DFT results

## Sc4In3N7 (space group C2/m)
SevenNet-l3i5 (machine-learned potential) results
remark: without LO-TO splitting
highest Γ-point phonon frequency: 550 cm^-1

## Be (space group P63/mmc), at 8 GPa
DFT-PBEsol results
remark: without LO-TO splitting
highest Γ-point phonon frequency: 756 cm^-1

## Ag5Cl3I2 (space group Immm)
PET-OMat-S (machine-learned potential) results
remark: without LO-TO splitting
highest Γ-point phonon frequency: 157 cm^-1

## tetragonal cesium potassium magnesium sulfide (CsKMgS2) (space group P-4m2)
PET-OMAD-S (machine-learned potential) results
remark: without LO-TO splitting
highest Γ-point phonon frequency: 277 cm^-1

## trigonal ordered InSb0.5As0.5 (space group P3m1)
RPBE results
remark: without LO-TO splitting
highest Γ-point phonon frequency: 197 cm^-1

## orthorhombic Ge1 Hf1 O4 (space group Pmmn)
MACE-MPA-0 (machine-learned potential) results
remark: doubtful: it relaxed to a cell whose proportions differ from the given one's by over 8%; without LO-TO splitting
highest Γ-point phonon frequency: 726 cm^-1

## 3C-SiC (space group F-43m)
PET-OMAD-S+D3(BJ) (machine-learned potential) results
remark: without LO-TO splitting
highest Γ-point phonon frequency: 797 cm^-1
expt.: highest zone-centre phonon = 797.5 cm⁻¹ (3C (zinc blende), 292 K, FTIR reflectance)

## trigonal Al2 B1 In1 P4 (space group P3m1), +1.5% axial strain along [0001] at fixed cross-section
DFT-PBEsol results
remark: without LO-TO splitting
highest Γ-point phonon frequency: 660 cm^-1

## Ge (space group P63/mmc)
DFT-PBEsol results
remark: without LO-TO splitting
highest Γ-point phonon frequency: 112 cm^-1
expt.: Ge (Fd-3m): highest zone-centre phonon = 301 cm⁻¹ (Raman spectroscopy)

## tetragonal barium niobium manganese phosphide (BaNbMnP2) (space group I-4m2)
SevenNet-0 (machine-learned potential) results
remark: without LO-TO splitting
highest Γ-point phonon frequency: 332 cm^-1

## tetragonal ordered LiCl0.8Br0.2 (space group I4/mmm), pressure: 8 GPa
PET-OMAD-S (machine-learned potential) results
remark: without LO-TO splitting
highest Γ-point phonon frequency: 436 cm^-1
expt.: LiCl0.8Br0.2 (alloy, Fm-3m): highest zone-centre phonon = 189 cm⁻¹ (film, 295 K, far-infrared transmission minimum)

## Pb2SnTiO6 (space group Pmm2)
DFT-PBEsol results
remark: without LO-TO splitting
highest Γ-point phonon frequency: 719 cm^-1

## tetragonal lead calcium zirconium oxide (PbCaZr2O6) (space group P4/mmm)
MACE-MPA-0 (machine-learned potential) results
remark: without LO-TO splitting
highest Γ-point phonon frequency: 774 cm^-1

## zinc-blende InN, biaxially strained by -2.4% in the (001) plane
DFT-PBEsol results
remark: without LO-TO splitting
highest Γ-point phonon frequency: 486 cm^-1
expt.: InN (F-43m): highest zone-centre phonon = 457 cm⁻¹ (film, Raman scattering)

## LaNbSe4 (space group P-4m2)
MACE-MPA-0 (machine-learned potential) results
remark: doubtful; without LO-TO splitting
highest Γ-point phonon frequency: 185 cm^-1

## tetragonal ordered CdS0.5Se0.5 (space group P-4m2)
PET-MAD-S 1.6+D3(BJ) (machine-learned potential) results
remark: without LO-TO splitting
highest Γ-point phonon frequency: 256 cm^-1

## monoclinic Cu1 Ga1 O4 Si1 (space group Cc), biaxially strained by -1.5% in the (001) plane
DFT-PBE results
remark: without LO-TO splitting
highest Γ-point phonon frequency: 957 cm^-1

## orthorhombic Cs1 N1 S1 (space group Amm2)
DFT-r2SCAN results
remark: without LO-TO splitting
highest Γ-point phonon frequency: 1073 cm^-1

## K2RbBiI6 (space group Fm-3m)
DFT-PBEsol results
remark: without LO-TO splitting
highest Γ-point phonon frequency: 128 cm^-1

## trigonal calcium cadmium arsenide (CaCd2As2) (space group P-3m1), biaxially strained by +3% in the (0001) plane
DFT-PBE results
remark: without LO-TO splitting
highest Γ-point phonon frequency: 169 cm^-1

## TiSiO4 (space group Cmmm), -1.6% biaxial strain in the (010) plane
PET-OMat-S (machine-learned potential) results
remark: without LO-TO splitting
highest Γ-point phonon frequency: 859 cm^-1

## cubic perovskite BaSnO3, biaxially strained by +1.2% in the (110) plane
DFT-PBE results
remark: without LO-TO splitting
highest Γ-point phonon frequency: 559 cm^-1
expt.: BaSnO3 (cubic perovskite, Pm-3m): highest zone-centre phonon = 723 cm⁻¹ (single crystal, LO3 mode, flux-grown, far-IR spectroscopy)

## monoclinic lithium silver bromide (Li2AgBr3) (space group C2/m)
SevenNet-0+D3(BJ) (machine-learned potential) results
remark: without LO-TO splitting
highest Γ-point phonon frequency: 248 cm^-1

## tetragonal lutetium nickel silicide (LuNi2Si2) (space group I4/mmm), -3% biaxial strain parallel to (001), zero out-of-plane strain
DFT-r2SCAN results
remark: without LO-TO splitting
highest Γ-point phonon frequency: 470 cm^-1

## Hf1 S1 Se1, 2D sheet
MACE-MPA-0 (machine-learned potential) results
remark: without LO-TO splitting
highest Γ-point phonon frequency: 291 cm^-1

## alpha-Zr
DFT-PBE results
remark: without LO-TO splitting
highest Γ-point phonon frequency: 150 cm^-1

## trigonal magnesium cadmium oxide (MgCd2O3) (space group P-3m1), biaxially strained by +2% in the (0001) plane
DFT-PBE results
remark: without LO-TO splitting
highest Γ-point phonon frequency: 462 cm^-1

## hexagonal O2 Si1 (space group P6_322), +2.4% biaxial strain parallel to (0001), zero out-of-plane strain
DFT-PBE results
remark: without LO-TO splitting
highest Γ-point phonon frequency: 1211 cm^-1
expt.: unstrained O2 Si1 (rutile (stishovite), P42/mnm): highest zone-centre phonon = 967 cm⁻¹ (Raman scattering)

## trigonal platinum sulfide (PtS2) (space group P-3m1), biaxially strained by +1.6% in the (0001) plane
r2SCAN+D3(BJ)-ATM results
remark: doubtful: it relaxed to a cell whose proportions differ from the given one's by over 8%; without LO-TO splitting
highest Γ-point phonon frequency: 337 cm^-1
expt.: PtS2 (P-3m1): highest zone-centre phonon = 343 cm⁻¹ (film, Raman)

## rock-salt ScSe (space group Fm-3m)
DFT-PBE results
remark: without LO-TO splitting
highest Γ-point phonon frequency: 228 cm^-1

## HfTaGeO6 (space group Imm2)
SevenNet-0 (machine-learned potential) results
remark: without LO-TO splitting
highest Γ-point phonon frequency: 661 cm^-1

## NiAs-type NiBi
DFT-r2SCAN results
remark: without LO-TO splitting
highest Γ-point phonon frequency: 209 cm^-1